First-principles data

TiC (titanium carbide) [#71] / GGA-PBE / D_calc 4.885 g cm⁻³ / mean nearest-neighbour (NN) spacing 2.167 Å / average nearest-neighbor distance around Ti (CN = 6) 2.167 Å; vs observed: TiC (cubic, Fm-3m): density 4.93 g/cm³ (293 K)
GaLiAsI [#160], (11-20) surface plane, 8.3 Å film / GGA-PBE / mean nearest-neighbour (NN) spacing 2.559 Å / distance between the top and bottom atomic planes of the slab 6.965 Å / minimum atomic pair distance r_min 2.384 Å
TiBi2AlO6 [R-3] / GGA-PBEsol / ΔE_f -2.1 eV/atom
TaNbO5 (tantalum niobium oxide) [#11], neutral Ta antisite on the Nb site, 28-atom cell, from the pure elements / GGA-PBE / defect formation enthalpy ΔH_f -0.6 eV
ordered Cd0.5Hg0.5S0.5Te0.5 [#160], (11-20) surface plane, 4.4 Å film / MACE-MPA-0 (machine-learned potential) / surface energy 0.1 J m⁻²
Ga2Al3As4Sb [Cm], Sn substituting for Ga (next to 1 As and 3 Sb), 1 in 6 / GGA-PBEsol (remark: doubtful) / substitution energy E_sub 1.3 eV
IrRhZnGe (iridium rhodium zinc germanide) [#216], (110) surface plane, 6.5 Å film / GGA-PBE / DOS near E_F (about ±0.2 eV) 0.552 states/eV per atom
alpha-GeSe [Pnma], sheet, 3 layers / HSE06@PBE / electron affinity 3.4 eV; vs observed: GeSe (Pnma): electron affinity 4.27 eV (ionisation energy less the band gap)
ordered Hf0.5Zr0.5SnS2Se2, sheet / GGA-PBE / unit-cell edge length a 3.731 Å / b 6.600 Å / mean nearest-neighbour (NN) spacing 2.600 Å / z_max − z_min of the atomic positions 3.228 Å / average nearest-neighbor distance around Hf (CN = 6) 2.638 Å / average nearest-neighbor distance around Zr (CN = 6) 2.656 Å
ordered Hf0.5Zr0.5N [#12] / GGA-PBE / elastic Debye temperature θ_D 550.0 K
TiMo intermetallic [#65], (010) surface plane, 18.4 Å film / GGA-PBE (remark: doubtful: it includes the strain energy of another functional's geometry) / surface energy 2.2 J m⁻²
bcc In, (001) surface plane, 5.7 Å film / r2SCAN meta-GGA / computed E_g 0.0 eV; vs observed: bulk In (I4/mmm): band gap 0 eV (a metal, no gap)
Janus SnSSe, sheet, 4 layers / DFT-LDA / cleavage energy E_cl 0.2 J m⁻²
Hf2ZrTiS8 [P2/m], sheet, 1 layer / r2SCAN+D3(BJ) / ΔE_f -1.7 eV/atom
mullite-type Al4Bi2O9, neutral Al-site vacancy (6-fold site), 30-atom cell, from the pure elements / DFT-LDA (remark: doubtful: it includes the strain energy of another functional's geometry) / defect formation enthalpy ΔH_f 12.5 eV
ordered Hf0.25Zr0.25Ti0.5GeSi [#5] / GGA-PBEsol / DOS near E_F (about ±0.4 eV) 0.353 states/eV per atom